DFT results

Crystal	Symmetry	Case	Method	Remark	Result	lab value
Fe3Co4Ge	P4/mmm	at 2 GPa	HLE17	-	mean density of states in a window of roughly ±0.2 eV centred on EF 0.500 states/eV per atom; electron spin polarization in an energy window around EF -46.22 %; largest local spin magnetic moment μ_spin 2.992 μ_B	-
RhPt	R-3m	-	rVV10	-	mean density of states in a window of roughly ±0.2 eV centred on EF 1.879 states/eV per atom; avg. Fermi velocity vF 3.870 10⁵ m/s; free-carrier plasma energy averaged over all directions 8.092 eV; ħω_p,ab 7.923 eV; intraband plasma energy for polarisation parallel to the c axis 8.422 eV; directionally averaged resistivity–mean free path product 3.676 10⁻¹⁶ Ω m²	-
WZ indium phosphide	-	ε_[11-20] = -2.4%, uniaxial	hybrid DFT (HSE06)	-	min. optical phonon freq. at Γ (imag. as negative) 54.71 1/cm	-
YPd	Cmcm, No. 63	ε_[010] = -2.4%, uniaxial	hybrid DFT (HSE06)	without LO-TO splitting	highest Γ-point phonon frequency 178 1/cm	-
hafnium triselenide (HfSe3)	P21/m, No. 11	strained +2.25% in shear between [100] and [010]	HSE06+D3(BJ)	-	theoretical VBM–CBM gap 0.54 eV	unstrained HfSe3 (P21/m): band gap 1.02 eV
Ta2MnVPt4	Cmmm, No. 65	-	rev-vdW-DF2	doubtful: it includes the strain energy of another functional's geometry	formation energy per atom -0.58 eV atom⁻¹	-
PdAu	Cm, No. 8	-	EAM (force field)	-	largest normal-mode wavenumber at the simulation cell's Brillouin-zone center 169.5 1/cm; ΔH_mix from the P63/mmc end members Pd and Au -36.10 meV per atom	-
Sr6Bi3IBr2	C2/m, No. 12	-	hybrid DFT (HSE06)	without LO-TO splitting	highest Γ-point phonon frequency 134 1/cm	-
LaZn2Sb	P4/mmm, No. 123	-	DFT (r2SCAN)	-	crystal density 6.794 g/cm3; avg. NN distance rNN 3.193 angstrom; lattice constant a 4.516 angstrom; c-axis lattice parameter 4.692 angstrom; mean Zn-site bond distance (CN = 12) 3.235 angstrom	-
In2CN2O2	P63/mmc, No. 194	-	SevenNet-l3i5 (machine-learned potential)	-	atomic volume 13.0 Å³ per atom	-
ScPtNi2	P4/mmm	at 10 GPa	PBEsol+SOC	-	magnetization M 0.08 μ_B/atom	-
CaCo2SiPb	I4mm, No. 107	-	DFT (r2SCAN)	-	mean density of states in a window of roughly ±0.2 eV centred on EF 0.363 states/eV per atom	-
Sn2Si2CGe3	Amm2, No. 38	-	DFT-PBEsol	-	formation energy per atom 0.37 eV atom⁻¹	-
CaIrRuSn2	I-4m2, No. 119	-	hybrid DFT (HSE06)	-	min. optical phonon freq. at Γ (imag. as negative) 79.84 1/cm	-
Si5C3Ge2	Imm2	-	optB88-vdW	doubtful: it includes the strain energy of another functional's geometry	formation energy per atom 0.16 eV atom⁻¹	-
Mg2Zn2SnGeO8	C2/m	-	MACE-MPA-0+D3(BJ) (machine-learned potential)	-	shear sound speed (polycrystalline) 3.588 km/s; ΘD (elastic) 534.5 K	-
BaCa3Se4	Cmmm, No. 65	-	DFT-PBEsol	-	atomic volume 27.8 Å³ per atom	-
YRu2P2	I4/mmm, No. 139	strained +3.38% in shear between [100] and [001]	DFT-PBEsol	without LO-TO splitting	highest Γ-point phonon frequency 437 1/cm	-
Co3Si	Pm-3m	-0.75% biaxial strain in the (111) plane	LDA (VWN)	-	mean density of states in a window of roughly ±0.2 eV centred on EF 1.553 states/eV per atom; avg. Fermi velocity vF 1.749 10⁵ m/s; electron spin polarization in an energy window around EF -34.26 %; largest local spin magnetic moment μ_spin 0.442 μ_B	-
Mg3Zn3S2Te3Se	Cm, No. 8	ε_[010] = -1%, uniaxial	DFT (r2SCAN)	-	elastic strain energy 0.509 meV per atom; axial stress under uniaxial loading (tensile positive) -0.624 GPa	-
SrMgAu2Sn	I-4m2, No. 119	-	HISS	-	min. optical phonon freq. at Γ (imag. as negative) 55.11 1/cm	-
HfSn2Se6	P-3m1, No. 164	-	vdW-DF3-opt2	-	min. optical phonon freq. at Γ (imag. as negative) 17.05 1/cm	-
manganese aluminum boride MAB phase	Cmmm, No. 65	ε_[100] = -1%, uniaxial	DFT-PBEsol	-	magnetization M 0.14 μ_B/atom	-
Pt2RhCu3	P4/mmm, No. 123	-	DFT-PBEsol	-	mean density of states in a window of roughly ±0.2 eV centred on EF 1.223 states/eV per atom; electron spin polarization in an energy window around EF -15.78 %; GH 68.22 GPa; aggregate Young's modulus Y (VRH) 185.7 GPa; elastic stiffness constant C11 331.1 GPa; elastic stiffness constant C12 157.8 GPa	-